First-principles data

Formula, Symmetry, Method, Remark, Result, lab value
Sc4AgGaAl2, R-3m, DFT (r2SCAN), "metallic, and in good metals electrons carry most of the heat", bulk over shear modulus 2.21; longitudinal sound speed 5.51 km/s; transverse sound speed 2.92 km/s; mean sound speed 3.27 km/s; Debye temperature 362 K; minimum lattice thermal conductivity 0.87 W/(m K), -
CaNi2Ir3, P6/mmm, DFT (r2SCAN), -, quadrupole coupling size (Ni) 3.08 MHz; highest NQR line (Ni) 1.54 MHz, -
BiMgTaO5, Pbca, DFT (r2SCAN), -, nearest neighbours (Ta–O) 1.89 Å; nearest neighbours (Mg–O) 2.03 Å; nearest neighbours (Bi–O) 2.14 Å, -
Y3Mg2RhIr2In, Amm2, DFT (r2SCAN), "metallic, and in good metals electrons carry most of the heat", bulk over shear modulus 2.94; longitudinal sound speed 4.23 km/s; transverse sound speed 2.05 km/s; mean sound speed 2.30 km/s; Debye temperature 249 K; minimum lattice thermal conductivity 0.61 W/(m K), -
Tl2Ba4O6(CO3), Cm, r2SCAN shifted to the HSE06 gap, -, onset of direct absorption at 1 per μm 3.39 eV; calculated onset above band gap 0.68 eV; onset of direct absorption at 10 per μm 3.66 eV; direct absorption at 589 nm 0.00 per μm; efficiency of an ideal solar cell 0.5 μm thick by direct absorption 1.3 %, -
LaPd6Pt6, Immm, DFT (r2SCAN), -, states at Fermi level with spin-orbit coupling 1.07 per eV per atom, -
BaLa2RuO7, P21/c, DFT (r2SCAN), -, distance to the next valence band of its spin 0.01 eV, -
La3Pt4Ge2, C2/m, DFT (r2SCAN), -, elastic constant (C44) 25.6 GPa; elastic constant (C55) 37.2 GPa; elastic constant (C66) 24.0 GPa; elastic constant (C15) -13.6 GPa; elastic constant (C25) -28.6 GPa; elastic constant (C35) -16.0 GPa, -
Sc4In2CN, P-3m1, DFT (r2SCAN), -, mean interband ε2 from 800 to 2500 nm 22, -
monoclinic lithium nitridoborate, -, hybrid DFT (HSE06), -, calculated least direct gap 4.81 eV; calculated band gap with spin-orbit coupling 4.70 eV, -
Zr3CBi, Cmmm, DFT (r2SCAN), -, interband ε2 (3 eV) 12; interband ε2 (5 eV) 11, -
MgCl2·6H2O, C2/m, r2SCAN+rVV10, -, formation energy -1.28 eV/atom, formation enthalpy = -2498 kJ/mol for MgCl2(H2O)6 (at 298 K)
Ca2InBiN, P4/mmm, DFT (r2SCAN), -, unscreened plasma energy of free electrons 3.60 eV; least unscreened plasma energy over polarisations 2.89 eV; lowest plasmon 1.18 eV; interband onset 1.24 eV; width of clear window above plasmon 0.06 eV; sunlight absorbed by an opaque piece 52 %, -
CrPSeS3, C2/m, r2SCAN+rVV10 shifted to the HSE06 gap, -, calculated onset above band gap 0.46 eV; onset of direct absorption at 10 per μm 2.68 eV; direct absorption at 589 nm 0.00 per μm; efficiency of an ideal solar cell 0.5 μm thick by direct absorption 10.6 %, -
Nd2Co12P7, P-6, DFT (r2SCAN), -, shear modulus 105 GPa; Young's modulus 267 GPa; Poisson ratio 0.27; density 7.83 g/cm³; hydrostatic bulk modulus 190 GPa; universal anisotropy index 0.01, -
EuSn, Cmcm, DFT (r2SCAN), -, field gradient Vzz (Eu) -3.23 ×10²¹ V/m²; field gradient's asymmetry (Eu) 0.08; quadrupole coupling size (Eu) 70.6 MHz; highest NQR line (Eu) 21.2 MHz; field gradient Vzz (Sn) -17.3 ×10²¹ V/m²; field gradient's asymmetry (Sn) 0.51, -